Simulation summary

- AuIn4 (Ccce), -0.75% biaxial strain in the (001) plane: PBE lattice constant a 6.379 angstrom, lattice parameter b 12.29 angstrom, c 6.586 angstrom, crystal density 8.439 g/cm^3, average nearest-neighbor distance ⟨d$_{NN}$⟩ 2.896 angstrom, min. Au–1NN distance 2.896 angstrom
- GeSiO4 (P21/c): PBE+D3(BJ)-ATM average volume per atom 8 Å^3/atom
- Ba2TiZrO6 (Fm-3m): MACE-MPA-0+D3(BJ) (machine-learned potential) VRH shear modulus G 94.20 GPa, polycrystalline Young's modulus (Hill) 236.3 GPa, C$_{11}$ 285.8 GPa, C$_{12}$ 97.67 GPa, C$_{44}$ 94.28 GPa
- α-quartz silica, +1% biaxial strain parallel to (0001), zero out-of-plane strain: HSE06@PBE computed smallest valence-to-conduction band gap at the same k-point 7.939 eV; vs expt.: unstrained SiO2 (P42/mnm): optical gap = 8.75 eV (single crystal, 290 K, optical absorption threshold)